Simulation summary

1. delafossite CuTaN$_2$: DFT-r2SCAN volume 12.4 Å3/atom; vs measured: volume = 12.38 Å³/atom (293 K, diffraction)
2. rhombohedral ordered Hf$_{0.5}$Ti$_{0.5}$B (space group R$\bar{3}$m): DFT-PBE volume 12.9 Å3/atom
3. cubic ordered Zr$_{0.5}$Ti$_{0.5}$ (space group Pm$\bar{3}$m), at 5 GPa: DFT-PBE volume 19.0 Å3/atom
4. orthorhombic ordered Mg$_{0.375}$Cd$_{0.625}$Te (space group Amm2), Amm2 order with 38% unlike pairs: DFT-PBE volume 35.6 Å3/atom
5. Ni3Ag3Sn2 (space group Pmm2): DFT-PBEsol volume 15.3 Å3/atom
6. trigonal RuCoNi (space group P3m1): MACE-MPA-0 (machine-learned potential) volume 12.2 Å3/atom
7. Al7P3Sb4 (space group Imm2): PET-OMat-S (machine-learned potential) volume 25.8 Å3/atom
8. monoclinic Ag$_2$PbSnS$_4$ (space group C2/m), -1.6% uniaxial strain along [100]: DFT-PBEsol volume 20.1 Å3/atom
9. trigonal NbSSe (space group P$\bar{3}$m1): GFN1-xTB (tight binding) volume 16.3 Å3/atom
10. hexagonal ZnSiN$_2$ (space group P$\bar{6}$m2), at 6 GPa: PBE+D3(BJ) volume 10.9 Å3/atom
11. rhombohedral CrMnCl$_6$ (space group R3): rev-vdW-DF2 volume 22.0 Å3/atom
12. zinc-blende GaSb (space group F$\bar{4}$3m): PET-OMAD-S (machine-learned potential) volume 28.5 Å3/atom
13. AlC (space group P63/mmc): LAK volume 11.4 Å3/atom
14. tetragonal Mn$_3$Fe$_3$Sn$_2$N$_2$ (space group P$\bar{4}$m2): DFT-PBE volume 12.0 Å3/atom
15. rhombohedral CdPtH$_6$ (space group R$\bar{3}$), at 3 GPa: DFT-PBEsol volume 8.3 Å3/atom
16. ilmenite ZnSnO$_3$, +1% biaxial strain in the (0001) plane: PET-OMat-S (machine-learned potential) volume 12.1 Å3/atom
17. tetragonal ThSbS (space group P4/nmm): r2SCAN+SOC volume 25.2 Å3/atom
18. monoclinic W$_3$Co$_3$SnGeSi$_2$ (space group Pm): PET-OMat-S (machine-learned potential) volume 14.8 Å3/atom
19. tetragonal ordered NaTa$_{0.5}$Nb$_{0.5}$O$_3$ (space group P4/mmm): DFT-PBE volume 12.6 Å3/atom
20. monoclinic TaMn$_3$B$_4$ (space group Pm): DFT-PBE volume 9.1 Å3/atom
21. orthorhombic MgPbS$_2$ (space group Pmmn): PET-MAD-S 1.6 (machine-learned potential) volume 22.3 Å3/atom
22. hexagonal WMo₂ReS₈ (space group P6̄m2, no. 187), uniaxial strain ε = +3% along [112̄0]: PBE+D3(BJ) volume 17.5 Å3/atom
23. Ti (space group Im-3m): DFT-PBEsol volume 16.5 Å3/atom; vs measured: volume = 17.68 Å³/atom (298 K, diffraction)
24. cubic SnO$_2$ (space group Fd$\bar{3}$m): revPBE volume 29.8 Å3/atom; vs measured: SnO2 (P42/mnm): volume = 11.91 Å³/atom (diffraction)